Calculated properties

ordered CdTe0.75S0.25 [No. 31] was studied in r2SCAN+rVV10 shifted to the HSE06 gap, where its na(589 nm) equals 2.83, its refractive index nb at 589 nm equals 2.86 and its refractive index nc at 589 nm equals 2.91.
Within r2SCAN+U, NaBa4Mn2O9 [No. 150] is found to have a number of electrons in occupied 5p states per Ba atom of 5.9, an occupied Ba 5p band center relative to the Fermi level of -10.58 eV, a number of electrons in occupied 3d states per Mn atom of 4.8, an occupied Mn 3d band center relative to the Fermi level of -3.45 eV, a number of electrons in occupied 2p states per O atom of 5.1 and an occupied O 2p band center relative to the Fermi level of -1.74 eV.
Ca2Pt2ZnSn3 [No. 8] was studied in r2SCAN, where its ωp equals 4.02 eV, its rms electron group velocity at EF equals 6.79 ×10⁵ m/s, its ρ0λ product equals 22.4 ×10⁻¹⁶ Ω m², its smallest principal plasma frequency equals 3.37 eV, its maximum plasma frequency equals 4.91 eV and its resistivity scaling figure of merit ρλ for the best axis equals 15.3 ×10⁻¹⁶ Ω m².
Within r2SCAN, KAgScCl5 [No. 15] is found to have a r²SCAN energy gap without spin-orbit interaction of 3.03 eV.
Y11Nb3O24 [No. 1] was studied in r2SCAN, where its me* equals 14.00 m_0.
Within r2SCAN, AgBi2S3F [No. 11] is found to have a first-neighbor distance r(Bi–F) of 2.46 Å, a first-neighbor distance r(Bi–S) of 2.59 Å and a first-neighbor distance r(Ag–S) of 2.72 Å.
TiTeS [No. 156] was studied in r2SCAN+rVV10, where its wavelength of the dip in R(λ) equals 410 nm and its reflectance at the dip equals 32 %.
Within r2SCAN, Cr3Ni12In [No. 123] is found to have a ρλ product along the least favorable axis of 26.7 ×10⁻¹⁶ Ω m² and a spin polarization of the current of 13 %.
YRh6P4 [No. 174] was studied in r2SCAN, where its atomic volume equals 14.3 Å³ per atom.
TiCuGeSi [No. 129] was studied in r2SCAN, where its modulus of rigidity (G) equals 86.4 GPa, its Young's modulus equals 214 GPa, its negative ratio of transverse to axial strain equals 0.24, its theoretical density equals 6.21 g/cm3, its bulk modulus equals 134 GPa and its elastic anisotropy (universal index) equals 0.38.
Cu3AlSe4 [No. 121] was studied in r2SCAN, where its bulk modulus K equals 74 GPa.
Ti8FeNi3 [No. 123] was studied in r2SCAN, where its number of electrons in occupied 3d states per Ti atom equals 3.0, its occupied Ti 3d band center relative to the Fermi level equals -1.56 eV, its number of electrons in occupied 3d states per Fe atom equals 7.0, its occupied Fe 3d band center relative to the Fermi level equals -1.80 eV, its number of electrons in occupied 3d states per Ni atom equals 8.8 and its occupied Ni 3d band center relative to the Fermi level equals -2.51 eV.
Within r2SCAN, YbAlPO [No. 26] is found to have a me* of 0.34 m_0.
Within r2SCAN+rVV10 shifted to the HSE06 gap, C12H16ClN [P21] is found to have an absorption threshold for vertical transitions at α = 1 μm⁻¹ of 5.57 eV, a calculated onset energy in excess of the band gap Eg of 0.09 eV, an absorption threshold for vertical transitions at α = 10 μm⁻¹ of 5.58 eV, a direct absorption coefficient at 589 nm of 0.00 per μm and a η_max of an ideal 0.5 μm thick solar cell (direct transitions only) of 0.0 %.
Within r2SCAN+rVV10, C16H10N2O3 [No. 2] is found to have an electron DOS mass mde of 8.1 m_0, a Nc at room temperature of 5.7e+20 per cm³, a ΔE to next CB of 0.00 eV, a hole effective mass mh* of 4.4 m_0, a hole density-of-states effective mass of 5.3 m_0 and an effective density of states for holes at room temperature of 3.1e+20 per cm³.
LaIr4In2Ge4 [No. 121] was studied in r2SCAN, where its 400–700 nm absorption cross section per volume of a sphere in water in the small-particle limit equals 7.1 μm²/μm³ and its 700–1350 nm absorption cross section per volume of a sphere in water in the small-particle limit equals 2.4 μm²/μm³.
ZrWFe4 [No. 216] was studied in r2SCAN, where its nearest-neighbour Fe–Fe distance equals 2.44 Å, its first-neighbor distance r(W–Fe) equals 2.87 Å and its first-neighbor distance r(Zr–Fe) equals 2.87 Å.
Measurements on SrBr2·6H2O (P321) find a volume of 11.54 Å³/atom (291 K, diffraction). Within r2SCAN+rVV10, SrBr2·6H2O [No. 150] is found to have an atomic volume of 11.1 Å³ per atom.
La2Br2Cl3 [No. 12] was studied in r2SCAN+rVV10, where its first-neighbor distance r(La–Cl) equals 2.92 Å and its first-neighbor distance r(La–Br) equals 3.06 Å.
Within r2SCAN, AgAsS2 [No. 15] is found to have a bulk modulus K of 45 GPa.
La2PdCuSi2 [No. 187] was studied in r2SCAN, where its modulus of rigidity (G) equals 41.8 GPa, its Young's modulus equals 109 GPa, its negative ratio of transverse to axial strain equals 0.30, its theoretical density equals 6.32 g/cm3, its bulk modulus equals 90.3 GPa and its elastic anisotropy (universal index) equals 0.06.
Within r2SCAN+rVV10, Cs2MnSnTe4 [No. 70] is found to have a Mn quadrupolar coupling magnitude of 5.72 MHz, a highest pure quadrupole resonance frequency of manganese of 1.67 MHz, an electric field gradient (EFG) Vzz at tin nuclei of -0.30 ×10²¹ V/m², an asymmetry parameter η of the Sn EFG tensor of 0.70, an electric field gradient (EFG) Vzz at tellurium nuclei of 48.0 ×10²¹ V/m² and an asymmetry parameter η of the Te EFG tensor of 0.38.
Within r2SCAN, CaZn2TcN4 [No. 31] is found to have a me* of 3.60 m_0.
ordered Sc2AsSe0.5S0.5 [No. 10] was studied in r2SCAN, where its 400–700 nm absorption cross section per volume of a sphere in water in the small-particle limit equals 13 μm²/μm³ and its 700–1350 nm absorption cross section per volume of a sphere in water in the small-particle limit equals 18 μm²/μm³.